Simulation summary

## GdSI [Pmmn]
the Hubbard-I limit (on PBEsol, with multiplets scaled to measurement) results
f-ion oxidation state (Hubbard-I): 3
energy to transfer an electron from the valence band to the f shell (Hubbard-I): 6.1 eV

## Cs₂YbI₂Br₂ [I4/mmm]
the Hubbard-I limit (on PBEsol, with multiplets scaled to measurement) results
f-ion oxidation state (Hubbard-I): 2

## CeZrSb [I4/mmm]
the Hubbard-I limit (on PBEsol, with multiplets scaled to measurement) results
f-ion oxidation state (Hubbard-I): 3
energy to transfer an electron from the valence band to the f shell (Hubbard-I): 3.5 eV

## C15 uranium dialuminide
the Hubbard-I limit (on PBEsol, with multiplets scaled as the lanthanides' are) results
f-ion oxidation state (Hubbard-I): 4
energy to transfer an electron from the valence band to the f shell (Hubbard-I): 0.5 eV

## Gd₅Pd₂Bi [I4/mcm]
the Hubbard-I limit (on PBEsol, with multiplets scaled to measurement) results
f-ion oxidation state (Hubbard-I): 3
energy to transfer an electron from the valence band to the f shell (Hubbard-I): 4.1 eV

## NpAu₂In [Fm3̄m]
the Hubbard-I limit (on PBEsol, with multiplets scaled as the lanthanides' are) results
f-ion oxidation state (Hubbard-I): 3
energy to transfer an electron from the valence band to the f shell (Hubbard-I): 3.4 eV

## Er2Se2S [Immm]
the Hubbard-I limit (on PBEsol, with multiplets scaled to measurement) results
f-ion oxidation state (Hubbard-I): 3
energy to transfer an electron from the valence band to the f shell (Hubbard-I): 4.0 eV

## CeOSe [P4/nmm]
the Hubbard-I limit (on PBEsol, with multiplets scaled to measurement) results
f-ion oxidation state (Hubbard-I): 3
energy to transfer an electron from the valence band to the f shell (Hubbard-I): 6.3 eV

## PrAlH₆ [R3̄m]
the Hubbard-I limit (on PBEsol, with multiplets scaled to measurement) results
f-ion oxidation state (Hubbard-I): 3
energy to transfer an electron from the valence band to the f shell (Hubbard-I): 4.0 eV

## Sm2O3 [Cmc21]
the Hubbard-I limit (on PBEsol, with multiplets scaled to measurement) results
f-ion oxidation state (Hubbard-I): 3
energy to transfer an electron from the valence band to the f shell (Hubbard-I): 4.4 eV